DFT results

Within r²SCAN+rVV10, trigonal HfZnP (P3) is found to have a volume of 17 Å³ per atom. Within HSE06 hybrid DFT, tetragonal MgRu2O6 (P4_2/mnm) is found to have a volume of 11 Å³ per atom. monoclinic ZrMo2O6 (P2_1/c) was studied in r2SCAN meta-GGA, where its volume equals 11 Å³ per atom. Within r2SCAN meta-GGA, monoclinic Al3C2 (C2/c) is found to have a volume of 12 Å³ per atom. Ni (Fm-3m) (no spin) was studied in r2SCAN meta-GGA, where its volume equals 10 Å³ per atom. Experimentally, Ni (Fm-3m) has a volume of 10.94 Å³/atom (293 K, diffraction). Within r2SCAN meta-GGA, cubic yttrium hexaboride (Pm-3m) is found to have a volume of 10 Å³ per atom. Within r2SCAN meta-GGA, tetragonal Pd8Si (P4/mmm) is found to have a volume of 15 Å³ per atom. Within r2SCAN meta-GGA, monoclinic MoB2O6 (Cm) is found to have a volume of 13 Å³ per atom. Within r2SCAN meta-GGA, rhombohedral Sn2GeSi (R3m) is found to have a volume of 28 Å³ per atom. monoclinic YGeO3 (P2_1/m) (no spin) was studied in r2SCAN meta-GGA, where its volume equals 14 Å³ per atom. Within r²SCAN+U+rVV10, triclinic FeSb3O6 (P-1) is found to have a volume of 16 Å³ per atom. Within r2SCAN meta-GGA, MgTa2Mn (P4/nmm) is found to have a volume of 17 Å³ per atom.